K3Si3B2O10Cl [P21212]
functional: r²SCAN
cell volume per atom: 13.6 Å³ per atom

Sc3BN [I4mm]
functional: r²SCAN
cell volume per atom: 15.6 Å³ per atom

Bi4Re2O13 [P21]
functional: r2SCAN+rVV10
cell volume per atom: 15.8 Å³ per atom

AgInTeS [I212121]
functional: r2SCAN+rVV10
cell volume per atom: 28.4 Å³ per atom

KAlSiS4 [I222]
functional: r2SCAN+rVV10
cell volume per atom: 25.1 Å³ per atom

GaAlSe3 [Cc]
functional: r2SCAN+rVV10
cell volume per atom: 24.6 Å³ per atom

Li2Mg2HgCd5 [P4/mmm]
functional: r²SCAN
cell volume per atom: 19.6 Å³ per atom

Sb2TeSe2 [R3m]
functional: optB86b-vdW
cell volume per atom: 28.7 Å³ per atom
observed: volume = 28.79 Å³/atom (diffraction)